When triclinic K₂B₂O₃S in No. 1 is calculated with r²SCAN+rVV10, the bulk modulus B_0 is 33 GPa.
When monoclinic Ba₂Cu₂ThSe₅ in No. 12 is calculated with r²SCAN+rVV10, the volume per atom is 26.3 A^3/atom.
We ran r²SCAN+D4 on monoclinic Bi₅Se₂S₃I₅ in No. 8 and found that its crystal density is 6.29 g/cm³ and its formation energy with respect to competing phases is 27 meV/atom.
When rhombohedral LiTaO₂ in No. 160 is calculated with DFT-r2SCAN, the volume per atom is 9.6 A^3/atom.
We ran DFT-HSE06 on rhombohedral NaSr₄N₂I₃ in No. 166 and found that its calculated direct band gap is 2.94 eV.
When orthorhombic Cs₅GdS₄ in No. 59 is calculated with DFT-PBE, the volume per atom is 46.0 A^3/atom.
We ran r²SCAN+rVV10 on hexagonal LaAuSn in No. 186 and found that its volume per atom is 25.9 A^3/atom.
When tetragonal CoNb₂O₆ in No. 136 is calculated with r²SCAN+U, the calculated direct band gap is 2.44 eV.
We ran DFT-HSE06 on monoclinic Bi₂NBr₂F in No. 6 and found that its calculated direct band gap is 2.51 eV.
In experiments on AgF2 (Pbca), the ordered moment is 0.7 μB (for Ag). We ran r²SCANh on orthorhombic AgF₂ in No. 64 and found that its maximum local magnetic moment is 0.57 Bohr magnetons, its magnetization is 0.00 T and its energy change from FM to the most stable non-FM ordering is -48 meV per magnetic atom.
When triclinic Li₃Fe₃Sb₂O₁₂ in No. 1 is calculated with DFT-r2SCAN, the crystal density is 5.00 g/cm³, the formation energy with respect to competing phases is 62 meV/atom and the cohesive energy of the solid is 4.57 eV per atom.
When tetragonal USbAs in No. 129 is calculated with r²SCAN+rVV10, the E_form is -0.72 eV per atom.